First-principles data

Compound; Symmetry; Case; Theory; Atomic volume [Å^3/atom]; expt.
AlMo8; I4/mmm, tetragonal; -; r²SCAN; 15.5; -
Ca4ZnCu5Al2; Amm2; -; r²SCAN; 18.3; -
ScC2; C2/m, monoclinic; -; GGA-PBEsol; 10.9; -
WAl2OF5; I4mm, tetragonal; -; PET-OMat-S (machine-learned potential); 19.4; -
C14H8Se2; Pbca, orthorhombic; under 2 GPa; HSE06+D3; 10.3; C14H8Se2 (Pbca) at ambient pressure: volume = 11.95 Å³/atom (293 K, diffraction)
Ta5VPt2; P-4m2, tetragonal; -; MACE-MPA-0 (machine-learned potential); 16.8; -
ZrTiMo2Si2; Pmn21, orthorhombic; -; r2SCAN+SOC; 16.0; -
Ga4AlN2P3; R3m, rhombohedral; under 10 GPa; revTPSS; 15.1; -